Simulation summary

r2SCAN meta-GGA predicts that Sn$_{2}$Ge$_{2}$SeTe$_{3}$ (Cm) (-0.75% uniaxial strain along [001]) (remark: doubtful) has a mean electron effective mass of 0.25 electron masses.
Measurements on Sn2Co3S2 (rhombohedral shandite-type, kagome Co layers, R-3m) find an ordered moment of 0.32 μB (single crystal, for Co, 2 K, bulk magnetization). DFT (PBE) gives Sn$_{2}$Co$_{3}$S$_{2}$ (R$\bar{3}$m) (spins alternating (0001) planes) a density of states within about 0.4 eV of the Fermi level of 0.588 states/eV per atom, a largest spin moment on one atom of 0.280 μB and an energy relative to the ferromagnetic start of 11.41 meV per Co atom.
Experiment gives MoP (P-6m2) a volume of 14.35 Å³/atom (diffraction). PET-MAD-S 1.6 (machine-learned potential) gives molybdenum phosphide (MoP) (Pnma) a volume of 14.5 Å³ per atom.
PET-OMAD-S (machine-learned potential) gives ZrTi4Nb3N8 (R3m) (+2% uniaxial strain along [0001]) an energy relative to the unstrained cell of 3.470 meV/atom and a uniaxial stress, positive in tension of 5.431 GPa.